DFT (r2SCAN) predicts that AlSc₂ (space group I4/mmm, no. 139) has an enthalpy of formation of -0.32 eV/atom.
r²SCAN+U gives SrCaCo2O5 (space group P1) a magnetic moment per atom of 0.11 μB/atom.
DFT (r2SCAN) gives NaBaAlH6 (space group F-43m) a magnetic moment per atom of 0.00 μB/atom.
DFT (r2SCAN) predicts that PtCa₂H₅ (space group Cmmm, no. 65) has an enthalpy of formation of -0.64 eV/atom.
r²SCAN+U gives Co₄Rb₃O₈ (space group P-4, no. 81) a density of 3.94 g cm⁻³ and a formation energy ΔEcp relative to the most competing phases of 65 meV per atom.
DFT (r2SCAN) predicts that Hf2Zr3O10 (space group C2/m) has an enthalpy of formation of -3.70 eV/atom.
r²SCAN+rVV10 gives BiAgBa (space group P6₃/mmc, no. 194) a density of 7.69 g cm⁻³, a formation energy ΔEcp relative to the most competing phases of -53 meV per atom, a crystal binding energy relative to isolated atoms of 3.44 eV/atom and a total density of states (TDOS) at EF of 0.00 per eV per atom.
DFT (r2SCAN) predicts that Rh₃LuC (space group Pm-3m, no. 221) has a density of 11.78 g cm⁻³, a crystal binding energy relative to isolated atoms of 6.24 eV/atom and a total density of states (TDOS) at EF of 0.08 per eV per atom.
DD-r²SCANH with spin-orbit coupling predicts that strontium metatantalate (space group P4/mmm, no. 123) has a theoretical energy band gap of 4.36 eV. When SrTa2O6 (orthorhombic, Pnma) is measured, the band gap is 4.4 eV.
DFT (r2SCAN) predicts that LaBa₂SbO₆ (space group Fm-3m, no. 225) has an enthalpy of formation of -2.85 eV/atom.
hybrid DFT (HSE06) gives K₇As₃ (space group P-6m2, no. 187) an enthalpy of formation of -0.33 eV/atom.
r²SCAN+rVV10 gives CsBCl₄ (space group Pnma, no. 62) an enthalpy of formation of -1.65 eV/atom. Experiment gives CsBCl4 (phase not stated) a formation enthalpy of -225 kcal/mol.
evGW0 gives wurtzite-derived Mg₂PN₃ a theoretical energy band gap of 5.78 eV. In experiments on it, the optical gap is 5.0 eV (at an unstated temperature, by diffuse reflectance spectroscopy).
DFT (r2SCAN) gives Au₂CdF₈ (space group I4/m, no. 87) a r2SCAN electronic dielectric constant of 3.03.
hybrid DFT (HSE06) gives cubic perovskite MgAgF₃ (space group Pm-3m, no. 221) a theoretical minimum direct band gap of 4.93 eV.
DFT-PBE gives PtSmGe (space group Pnma, no. 62) (remark: 4f moments left out) a magnetic moment per atom of 0.00 μB/atom.
DFT (r2SCAN) predicts that Ni₄ScSi₄ (space group P4/mmm, no. 123) has a shear modulus μ of 37 GPa and a Young's modulus of 102 GPa.
r²SCAN+U gives MoAlLi₂O₄ (space group Cmc2₁, no. 36) a mean atomic volume of 9.0 Å³/atom.
DFT (r2SCAN) predicts that PdBeCuS₃ (space group P4₂mc, no. 105) has an enthalpy of formation of -0.62 eV/atom.
DFT-PBE predicts that SrTl₂SiS₄ (space group Ama2, no. 40) has an enthalpy of formation of -0.94 eV/atom.
DFT (r2SCAN) predicts that Bi₄Pd₃Nd₃ (space group P-4m2, no. 115) has an enthalpy of formation of -0.86 eV/atom.
hybrid DFT (HSE06) gives K2NbO3F (space group I4mm) a theoretical energy band gap of 3.08 eV.
DFT (r2SCAN) gives double perovskite IrPr₂NaO₆ (remark: 4f moments left out) a highest magnetic moment on any atom of 0.83 μ_B, a saturation magnetic polarisation Js of 0.00 T and an energy advantage of parallel spin alignment over the best alternative arrangement of -3 meV per magnetic atom.
hybrid DFT (HSE06) gives BiBaCsPoO₆ (space group F-43m, no. 216) a magnetic moment per atom of 0.00 μB/atom.